Calculated properties

| Compound | Symmetry | Case | measured | Method | Result |
|---|---|---|---|---|---|
| TiSi5C5Sn | Pm | - | - | GGA-PBEsol | density 3.764 g/cm³; mean distance to the nearest neighbour 1.902 Å; lattice constant a 5.317 Å; lattice constant b 3.081 Å; lattice constant c 9.907 Å; β of the conventional cell 94.06 ° |
| CdZn4Te5 | I-4m2 | +0.5% biaxial strain in the (001) plane | - | LDA | theoretical band gap 1.1 eV |
| Sc-Mn-Os-Ga compound Sc6Mn6OsGa16 | Immm | - | - | GGA-PBE | formation energy -0.3 eV per atom |
| Al3As2Sb | P3m1 | -4.5% biaxial strain in the (11-20) plane | - | GGA-PBE | energy relative to the unstrained cell 42.43 meV/atom; mean in-plane stress, positive in tension -5.966 GPa |
| Fe-Co-Ni compound Fe2CoNi | Pmmm | - | - | GGA-PBE | net magnetic moment 1.8 μB per atom |
| strontium hafnium tin oxide Sr2HfSnO6 | P4/mmm | - | - | r²SCAN | formation energy -3.0 eV per atom |
| HfSnS2Se2 | C2 | - | - | GGA-PBEsol | transverse speed of sound in a polycrystal 1.188 km/s; elastic Debye temperature 127.8 K |
| ordered NaTa0.5Nb0.5O3 | R3 | +0.75% biaxial strain in the (0001) plane | - | GGA-PBE | strain normal to the (0001) plane -0.412 % |
| InGaP2 | P3m1 | - | InGaP2 (alloy, F-43m): electron mass 0.092 m_e (film, optically detected cyclotron resonance) | optB88-vdW | mean electron effective mass 0.07 electron masses |
| FePtPdNi | Pmmm | +2.4% biaxial strain in the (100) plane | - | GGA-PBEsol | net magnetic moment 1.2 μB per atom |
| Cu-In compound Cu7In3 | C2 | - | - | PW91+SOC | density of states within about 0.2 eV of the Fermi level 0.264 states/eV per atom |
| SnWO5 | I4mm | - | - | vdW-DF | formation energy -1.7 eV per atom |